First-principles data

Formula & Space group & Case & Theory & Remark & Result & measured \\
\hline
VFe3N & Pm-3m, #221 & - & optB88-vdW & doubtful & net moment 0.32 μB/atom & - \\
AlFeO3 & R3c & - & PBEsol & not the ground state & largest spin moment on one atom 4.001 μB & - \\
MgCdZn2O4 & P3m1, #156 & - & PBEsol & - & energy of formation -1.65 eV/atom & - \\
LuYAl2O6 & P4/mmm & - & PBE & - & mean electron mass 0.47 m_e & - \\
In2SeS & Pm, #6 & - & HSE06@PBE & - & calculated smallest direct gap 1.147 eV & - \\
YSc2InN4 & I-4m2, #119 & - & PET-OMat-S+D3(BJ) (machine-learned potential) & - & energy of formation -1.46 eV/atom & - \\
La5YO9 & P3m1, #156 & - & PBE & - & lattice constant a 3.904 Å; lattice constant c 18.42 Å; density 6.336 g/cm³; mean distance to the nearest neighbour 2.404 Å; shortest distance from Y to its first shell of neighbours 2.236 Å; longest distance from Y to its first shell of neighbours 2.305 Å & - \\
NiAs-type VS & P63/mmc & - & SevenNet-l3i5 (machine-learned potential) & - & volume 13.3 Å³/atom & volume = 14.21 Å³/atom (diffraction) \\
R8 elemental tin & - & - & r2SCAN & - & calculated band gap 0.00 eV & Sn (α, Fd-3m): band gap = 0.0 eV (300 K) \\
L12 Ni3Ga & - & - & PBEsol & - & density of states within about 0.2 eV of the Fermi level 0.915 states/eV per atom; mean Fermi velocity 2.356 10⁵ m/s; spin polarisation near the Fermi level -41.18 %; largest spin moment on one atom 0.281 μB & - \\
TiWO5 & Amm2, #38 & -1.5% biaxial strain in the (100) plane & PET-OMat-S (machine-learned potential) & - & volume 13.1 Å³/atom & - \\
Pb2FeBiO6 & P4/mmm, #123 & - & RPBE & - & largest spin moment on one atom 3.082 μB & - \\
Fe6PtGe & P4/mmm, #123 & -0.8% uniaxial strain along [001] & PBE & - & density of states within about 0.2 eV of the Fermi level 0.766 states/eV per atom; spin polarisation near the Fermi level -31.74 %; largest spin moment on one atom 2.614 μB; energy relative to the unstrained cell 0.102 meV/atom; uniaxial stress, positive in tension -0.385 GPa & - \\
CdZnTe2 & Pmn21, #31 & +2% biaxial strain in the (001) plane, other dimensions held & r2SCAN & - & mean distance to the nearest neighbour 2.726 Å; shortest distance from Zn to its first shell of neighbours 2.679 Å; longest distance from Zn to its first shell of neighbours 2.730 Å & - \\
K2PdF6 & Fm-3m & - & LDA & - & volume 13.5 Å³/atom & K2PdF6 (P-3m1): volume = 14.68 Å³/atom (diffraction) \\
MgZn3O4 & I-42m, #121 & -3% biaxial strain in the (100) plane & PET-OMat-S+D3(BJ) (machine-learned potential) & - & volume 11.8 Å³/atom & - \\
Be2TaVP2 & P-6m2 & - & LDA & - & density of states within about 0.2 eV of the Fermi level 0.806 states/eV per atom; spin polarisation near the Fermi level 8.84 %; largest spin moment on one atom 0.159 μB & - \\
3C-carborundum & F-43m, #216 & - & PBEsol & - & energy relative to the R3m structure 0.31 meV/atom & - \\
PNbO4 & Cmmm, #65 & - & PET-OMat-S (machine-learned potential) & - & volume 9.9 Å³/atom & - \\
MoNb7N8 & Pmmm, #47 & - & PET-OMAD-S (machine-learned potential) & - & lowest optical phonon at the zone centre (negative if imaginary) -314.6 cm⁻¹ & - \\
SnTi2O6 & C2, #5 & +0.5% biaxial strain in the (001) plane & PBEsol & - & longest distance from Ti to its first shell of neighbours 1.815 Å; strain normal to the (001) plane 0.092 % & - \\
InGa3Se3S & P3m1 & -0.8% biaxial strain in the (0001) plane & optB86b-vdW & - & calculated band gap 0.83 eV & - \\
sylvite (muriate of potash) & - & - & GW (G₀W₀@PBEsol) & - & calculated band gap 8.10 eV & band gap = 8.5 eV (NaCl type) \\
hcp Cu & P63/mmc & - & GFN1-xTB (tight binding) & - & shear modulus (Hill average) 18.64 GPa; Young's modulus (Hill average) 51.53 GPa; energy relative to the I4/mmm structure -15.56 meV/atom; Poisson's ratio (Hill average) 0.382; longitudinal speed of sound in a polycrystal 3.600 km/s; transverse speed of sound in a polycrystal 1.573 km/s & Cu (Fm-3m): Young's modulus = 117 GPa (hard temper), longitudinal speed of sound = 4.6 km/s (plate (bulk) velocity), transverse speed of sound = 2270 m/s (298 K, rolled); Cu (fcc, Fm-3m): shear modulus = 44 GPa, Poisson's ratio = 0.33 (polycrystal) \\
NbMo & Cmmm, #65 & +3% biaxial strain in the (100) plane, other dimensions held & SCAN & - & density of states within about 0.2 eV of the Fermi level 0.678 states/eV per atom; mean Fermi velocity 6.985 10⁵ m/s; energy relative to the unstrained cell 44.94 meV/atom; mean in-plane stress, positive in tension 13.68 GPa & - \\
AgCuAl2 & P-6m2 & +2% biaxial strain in the (10-10) plane & EAM (force field) & - & energy relative to the unstrained cell 4.936 meV/atom; mean in-plane stress, positive in tension 2.456 GPa & - \\
BaSrZr2O6 & Amm2, #38 & - & MACE-MPA-0 (machine-learned potential) & - & lowest optical phonon at the zone centre (negative if imaginary) -38.84 cm⁻¹ & - \\
Gd3Ru8C6 & Fmmm, #69 & - & PBE+U & - & lattice constant a 5.460 Å; lattice constant b 9.747 Å; lattice constant c 16.70 Å & - \\
YScN2 & P4/mmm & +3.6% shear strain between [001] and [110] & PBEsol & - & energy relative to the unstrained cell 7.329 meV/atom; shear stress 5.102 GPa & - \\
WMo3O12 & Pm, #6 & - & rVV10 & - & hole mass (harmonic mean over directions) 1.795 m_e & - \\
2H-gallium monoarsenide & - & - & PBE & doubtful: the gap is so narrow that the bands may be crossed or inverted & calculated band gap 0.14 eV & GaAs (cubic, F-43m): band gap = 1.35 eV \\
ZrTiSi2 & Pmmm, #47 & - & LDA & doubtful: the k-mesh, or the interpolation on it, may be too coarse & density of states within about 0.2 eV of the Fermi level 0.502 states/eV per atom; mean Fermi velocity 4.694 10⁵ m/s & - \\